First-principles data

* RuSbS (P21): AK13 theoretical electronic band gap 1.01 eV
* hexagonal SrIn2N2 (P6_3/mmc), (11-20) slab, 5.2 Å thick: DFT (r2SCAN) average distance from each atom to its closest neighbor 2.184 Å, geometric slab thickness excluding atomic radii 3.921 Å, minimum nearest-neighbour distance 2.064 Å
* orthorhombic sodium tin bromide (Cmc2_1), sheet, number of layers: 1: rVV10 theoretical direct band gap 2.583 eV
* NbV3S12 (P1): r2SCAN+D3(BJ) (remark: doubtful: it includes the strain energy of another functional's geometry) excess enthalpy over a mechanical mixture of P-1 NbS3 and P-1 VS3 16.64 meV per atom
* tetragonal ScHfRuCo (P4mm): MACE-MPA-0 (machine-learned potential) (remark: without LO-TO splitting) top zone-centre optical mode 241 cm^-1
* triclinic Sc3AuO6 (P-1): r2SCAN+D3(BJ) directional harmonic mean hole mass ⟨1/m_h*⟩⁻¹ 1.737 m_e
* full-Heusler MgPd2Sb: DFT (r2SCAN) a 6.489 Å; vs measured: a = 6.452 Å (full Heusler (MnCu2Al type), 300 K, powder XRD)
* trigonal K2MgCoH6 (P-3m1): PET-OMat-S (machine-learned potential) bulk elastic modulus 18 GPa
* triclinic NaMoO2 (P-1), Ta substituting for Mo (site 2 of 2), 1/8 substitution: WC (remark: doubtful: it includes the strain energy of another functional's geometry) substitutional energy -0.93 eV
* Mg2Sc2Cu (I4/mmm), (110) surface, 6.9 Å film: DFT-PBEsol surface energy σ 1.16 J m⁻²
* rhombohedral BaIrZnIn (R3m), Cu substituting for Zn, 1/8 substitution: DFT-PBEsol mean density of states in a window of roughly ±0.4 eV centred on E_F 0.585 states/eV per atom
* tetragonal UFeAs2 (P4/nmm), (1 0 0) slab, 3.9 Å thick: PBEsol+SOC surface energy σ 1.27 J m⁻²